DFT (LDA) gives a two-dimensional (2D) nanosheet of GeSe$_{2}$ a WF of 5.84 eV.

r2SCAN+rVV10 gives ordered Hf$_{0.5}$Zr$_{0.5}$Ta$_{0.5}$Nb$_{0.5}$S$_{4}$ [Pm] (superlattice, 2/2 stacking) a density of states within about 0.4 eV of the Fermi energy of 0.355 states/eV per atom.

WC predicts that Pt2NiPdSi2 [P-4m2] (2 + 2 superlattice) has a density of states within about 0.4 eV of the Fermi energy of 0.427 states/eV per atom.

DFT-PBEsol gives C$_{4}$HfNbSi$_{2}$ [P3m1] (superlattice, 2/2 stacking) a density of states within about 0.4 eV of the Fermi energy of 0.265 states/eV per atom.

PET-OMat-S (machine-learned potential) gives indium aluminum gallium antimonide (In₄AlGaSb₆) [#156] (1/1 SL) a G$_{Hill}$ of 18.48 GPa, a Young's modulus (Voigt–Reuss–Hill average) of 47.62 GPa, an elastic constant C$_{11}$ of 64.94 GPa, an elastic constant C$_{12}$ of 25.60 GPa, an elastic constant C$_{13}$ of 20.35 GPa and an elastic constant C$_{33}$ of 75.31 GPa.

PBE+D3(BJ) predicts that a two-dimensional (2D) nanosheet of SSeV (two monolayers in the same orientation, selenium above selenium) has a lattice constant a of 3.226 angstrom, a mean distance to the closest neighbouring atom of 2.386 angstrom, a vertical height h between the lowest and highest atoms of 8.883 angstrom and an interlayer separation d (center to center) of 5.822 angstrom.

DFT-PBE gives ordered K$_{0.5}$Li$_{0.5}$NbO$_{3}$ [R3] (remark: doubtful) a direction-averaged hole mass m$_{h}$ (harmonic mean) of 2.336 mₑ.

r2SCAN+D3(BJ) predicts that CaCdCl$_{2}$H$_{2}$O$_{2}$ [P3m1] (superlattice, 2/2 stacking) has an electron effective mass of 0.55 mₑ.

DFT-PBE gives Mg$_{2}$N$_{2}$Sr [P-3m1] an enthalpy of formation of -0.70 eV per atom.

PET-MAD-S 1.6 (machine-learned potential) predicts that AgSnY [P6$_{3}$mc] has an enthalpy of formation of -0.68 eV per atom.

DFT (r2SCAN) gives HfN$_{3}$NbZr [P3m1] a density of states within about 0.4 eV of the Fermi energy of 0.343 states/eV per atom.

DFT (r2SCAN) predicts that Zr3Hg [Pm-3n] has a theoretical band gap E$_{g}$ of 0.00 eV.

PET-OMat-S (machine-learned potential) predicts that Al$_{2}$CoCu [P2$_{1}$] has a mean atomic volume of 12.7 A^3/atom.

PBEsol+D3 predicts that Br$_{6}$CdCs$_{2}$Pb [P4/mmm] (superlattice, 1/1 stacking) has an enthalpy of formation of -1.75 eV per atom.

DFT-PBE predicts that Ni2GaAl [P4/mmm] has a mean atomic volume of 12.3 A^3/atom.

DFT-PBEsol gives Pb$_{2}$Pt$_{3}$STe [R3m] an enthalpy of formation of -0.25 eV per atom.

PBE+D3(BJ) gives ordered Mo$_{0.5}$W$_{0.5}$SSe [P-6m2] (superlattice, 1/1 stacking) an elastic constant C$_{13}$ of 12.17 GPa, an elastic constant C$_{33}$ of 68.08 GPa, an elastic constant C$_{44}$ of 23.03 GPa and an isotropic Poisson ratio (VRH) of 0.197.

DFT-PBE gives AlPtSr [P-6m2] a mean atomic volume of 25.1 A^3/atom.

MS2 predicts that TiSiC2 [P63mc] (remark: doubtful: it includes the strain energy of another functional's geometry) has an enthalpy of formation of -0.06 eV per atom.

PBE+D3(BJ) predicts that a two-dimensional (2D) nanosheet of SeSnTe has an enthalpy of formation of -0.09 eV per atom.

DFT-PBEsol predicts that Mn2NiCuBi2 [P-4m2] has a magnetic moment of 1.45 Bohr magnetons per atom.

DFT-PBE gives HfO$_{4}$V [I-4m2] a magnetic moment of 0.17 Bohr magnetons per atom.

DFT (r2SCAN) gives GePdPtSi [Pc] (superlattice, 2/2 stacking) a calculated density of 10.67 g/cm3, a mean distance to the closest neighbouring atom of 2.447 angstrom, a lattice constant a of 7.233 angstrom, a cell parameter along the b axis of 6.120 angstrom, a c-axis length of 5.656 angstrom and a lattice parameter β (conventional cell) of 90.10 °.

DFT-PBEsol gives CoFeNi [P3m1] a theoretical band gap E$_{g}$ of 0.00 eV.

DFT-PBE gives AsGa$_{3}$Sb$_{2}$ [P-4m2] an enthalpy of formation of -0.21 eV per atom.

DFT (r2SCAN) gives C$_{2}$Cs$_{2}$Pt [P-3m1] a calculated density of 5.484 g/cm3, a mean distance to the closest neighbouring atom of 2.236 angstrom, a lattice constant a of 5.703 angstrom, a c-axis length of 5.213 angstrom and a Pt–neighbour distance averaged over the 2 closest atoms of 1.972 angstrom. In the lab, C2Cs2Pt (P-3m1) shows a = 5.63, c = 5.229 Å (diffraction).

PET-OMat-S (machine-learned potential) predicts that ordered Cd$_{0.5}$Hg$_{0.5}$Se$_{0.25}$S$_{0.25}$Te$_{0.5}$ [Pmm2] (superlattice, 1/1 stacking) has a G$_{Hill}$ of 13.48 GPa and a Young's modulus (Voigt–Reuss–Hill average) of 36.29 GPa.

DFT-PBEsol gives ordered Hf$_{0.5}$Ti$_{0.5}$TaN$_{2}$ [Pmm2] (superlattice, 2/2 stacking) a theoretical band gap E$_{g}$ of 0.00 eV.

DFT-PBEsol gives CdPb$_{3}$Se$_{4}$ [C2/m] a direction-averaged hole mass m$_{h}$ (harmonic mean) of 0.181 mₑ.

DFT-PBEsol predicts that Hg$_{2}$Nb$_{3}$Zr$_{3}$ [R32] (superlattice, 1/1 stacking) has an enthalpy of formation of -0.09 eV per atom.

DFT-PBE predicts that GeLaSi [P2/c] (superlattice, 2/2 stacking) has an enthalpy of formation of -0.67 eV per atom.

PBEsol+D3 gives ordered Hg$_{0.5}$Zn$_{0.5}$Se$_{0.5}$S$_{0.5}$ [P3m1] (superlattice, 3/3 stacking) an enthalpy of formation of -0.42 eV per atom.